{"compound": "triclinic CGe4Si4Sn", "space_group": "P1", "method": "PBEsol", "volume [Å³/atom]": 19.6}
{"compound": "orthorhombic Ag2Cu2LiZn4", "space_group": "Immm", "method": "r2SCAN+SOC", "volume [Å³/atom]": 14.0}
{"compound": "monoclinic AgAlCuGaSe2Te2", "space_group": "C2", "method": "PBEsol", "volume [Å³/atom]": 25.5}
{"compound": "monoclinic AsFe2Pt2Sb3Zr4", "space_group": "C2", "method": "PBEsol", "volume [Å³/atom]": 19.3}
{"compound": "monoclinic Al4SSe3Te2", "space_group": "Cm", "method": "r2SCAN", "volume [Å³/atom]": 28.1}
{"compound": "tetragonal Al5PtTi", "space_group": "P4/mmm", "method": "PET-OMat-S (machine-learned potential)", "volume [Å³/atom]": 16.7}
{"compound": "Zr2Ti2PdAu", "space_group": "I-4m2", "method": "PBEsol", "volume [Å³/atom]": 18.1}
{"compound": "MgCd3S2Te2", "space_group": "Cm", "method": "PET-OMat-S (machine-learned potential)", "volume [Å³/atom]": 30.0}
{"compound": "monoclinic S2SeTe3Zn6", "space_group": "Cm", "method": "PBEsol", "volume [Å³/atom]": 23.9}
{"compound": "Ti2TaNbRu2Al10", "space_group": "I4/mmm", "method": "PET-OMAD-S (machine-learned potential)", "volume [Å³/atom]": 15.1}
{"compound": "trigonal CeO6Ti2", "space_group": "P-31m", "method": "HSE06", "volume [Å³/atom]": 11.9, "experiment": "CeO6Ti2 (C2/c): volume 12.28 Å³/atom (diffraction)"}
{"compound": "Zr3PtPd2Al3", "space_group": "P-62m", "method": "r2SCAN+SOC", "volume [Å³/atom]": 17.7}
{"compound": "Ag4Cu3Al", "space_group": "R3m", "method": "PBEsol", "volume [Å³/atom]": 14.6}
{"compound": "cubic MoW3", "space_group": "Fm-3m", "method": "SG4", "volume [Å³/atom]": 15.7}
{"compound": "monoclinic LaN2", "space_group": "C2/c", "method": "r2SCAN", "volume [Å³/atom]": 14.7}
{"compound": "Ti3Fe2Ga", "space_group": "P4/mmm", "method": "PBEsol", "volume [Å³/atom]": 13.3}
{"compound": "trigonal AgLiMn2Se6Ti", "space_group": "P312", "method": "r2SCAN", "volume [Å³/atom]": 20.7}
{"compound": "monoclinic LiNaO4PdZn", "space_group": "P2/m", "method": "PBEsol", "volume [Å³/atom]": 10.3}
{"compound": "orthorhombic Ag2HgI2S", "space_group": "Cmc21", "method": "PET-OMAD-S (machine-learned potential)", "volume [Å³/atom]": 30.2, "experiment": "volume 30.60 Å³/atom (diffraction)"}
{"compound": "monoclinic CrMnSe4", "space_group": "P2/m", "method": "optPBE-vdW", "volume [Å³/atom]": 21.2}
{"compound": "tetragonal CrHf2Si2", "space_group": "P4/mbm", "method": "LDA", "volume [Å³/atom]": 15.3}
{"compound": "Ti4CuNi7Al4", "space_group": "P-43m", "method": "PBEsol", "volume [Å³/atom]": 12.5}
{"compound": "orthorhombic MoN6Zr3", "space_group": "Cmc21", "method": "PET-OMat-S (machine-learned potential)", "volume [Å³/atom]": 12.6}
{"compound": "orthorhombic BiIn2O2", "space_group": "Fmmm", "method": "MACE-MPA-0 (machine-learned potential)", "volume [Å³/atom]": 19.5}